r2SCAN gives the (110) face of HfZrMoZn [P4mm, tetragonal] (7.1 Å thick) a workfunction of 4.31 eV.
PET-MAD-S 1.6 (machine-learned potential) gives the (111) face of L12 TaRh₃ (13.3 Å thick) a surface energy per unit area of 2.61 J m⁻².
rev-vdW-DF2 predicts that the (110) face of RhCu₄Zn₅ [P4/mmm, tetragonal] (6.3 Å thick) has a DOS within ~0.2 eV of EF of 0.360 states/eV per atom.
HSE06 predicts that the (100) face of CsSbF₄ [C2, monoclinic] (15.1 Å thick) has an average nearest-neighbor distance of 2.152 Å, an extent of the slab's atomic coordinates along the surface normal of 14.09 Å and a smallest interatomic separation of 1.927 Å.
TM predicts that the (100) face of Hf₂Au₃ [P4/nmm, tetragonal] (5.3 Å thick) has a computed band gap Eg of 0.00 eV.
PBEsol predicts that the (100) face of La₂Rh₂Pd [P4/mbm, tetragonal] (7.4 Å thick) has a DOS within ~0.2 eV of EF of 0.388 states/eV per atom.
r2SCAN predicts that Ta6AlGe [Pm-3] has a unit-cell parameter a of 5.163 Å.
LDA gives a neutral zirconium vacancy (8-fold site) in Zr₃Pd₄Sb₄ [P1, triclinic] (calculated in a cell of 33 atoms) a DOS within ~0.4 eV of EF of 0.488 states/eV per atom.
LDA predicts that a cadmium substitutional on gallium (site 1 of 5) in ZnIn₄Ga₅ [P1, triclinic] (site fraction 1/15) has a DOS within ~0.4 eV of EF of 0.393 states/eV per atom.
rVV10 predicts that a 2D sheet of Hf₂Sn₂PtSe₁₀ [Cm, monoclinic] (2 layers thick) has an electron affinity of 5.15 eV.
LDA predicts that beta-Be₃N₂ has a computed band gap Eg of 4.22 eV. Experimentally, Be3N2 (Ia-3) has a band gap of 3.8 eV (film, ellipsometry).
PET-MAD-S 1.6+D3(BJ) (machine-learned potential) predicts that NaLi₂AgI₄ [I4̄2m, tetragonal] has a V/N of 34.8 Å³/atom.
r2SCAN predicts that the (100) face of VMoN [P4/nmm, tetragonal] (4.3 Å thick) has a workfunction of 4.08 eV.
r2SCAN gives the (110) surface of Ta2VW3 [P4/mmm] (4.5 Å film) a DOS within ~0.2 eV of EF of 1.256 states/eV per atom.
EV93 gives a lead substitutional on gold in K₅AuO₂Te [P4/mmm, tetragonal] (site fraction 1/4) a total spin moment ms of the cell of 1.002 μB and a maximum spin magnetic moment on a single atom of 0.150 μB.
r2SCAN+D3(BJ) gives a neutral oxygen vacancy (4-fold site) in CaH₂O₂ [P2₁/c, monoclinic] (vs. pure elements, 40 atoms/cell) (remark: doubtful: it includes the strain energy of another functional's geometry) a defect formation enthalpy ΔHf of 4.19 eV.
MACE-MPA-0 (machine-learned potential) gives B₄CO₄ [I4̄, tetragonal] a formation energy per atom of -1.66 eV/atom.
PBEsol gives FeCo₄Ge [C2/m, monoclinic] a lowest ω_opt(Γ) (< 0 if imaginary) of 154.2 cm⁻¹.
PBEsol gives an aluminum substitutional on tin in SrLaFeSnO₆ [Pc, monoclinic] (site fraction 1/4) (remark: not the ground state) a total spin moment ms of the cell of 19 μB and a maximum spin magnetic moment on a single atom of 3.718 μB.
vdW-DF-C09 predicts that a neutral S-on-Te antisite in ZrPtS3Te [P3m1] (24-atom cell, from the pure elements) (remark: doubtful: it includes the strain energy of another functional's geometry) has a defect formation enthalpy ΔHf of -0.87 eV.
v2-sregTM gives Ca2Pt3PdAl4 [P-4m2] a DOS within ~0.4 eV of EF of 0.485 states/eV per atom.
PET-OMat-S (machine-learned potential) gives La₃Bi₂Se [P3̄m1, trigonal] a V/N of 34.0 Å³/atom.
MS0 predicts that a germanium substitutional on niobium in Nb₂C [P3̄m1, trigonal] (site fraction 1/18) has a DOS within ~0.4 eV of EF of 0.382 states/eV per atom.
r2SCAN predicts that the (110) surface of Pd2NiAu [P4/mmm] (5.9 Å film) has an average nearest-neighbor distance of 2.599 Å, an extent of the slab's atomic coordinates along the surface normal of 4.119 Å and a smallest interatomic separation of 2.479 Å.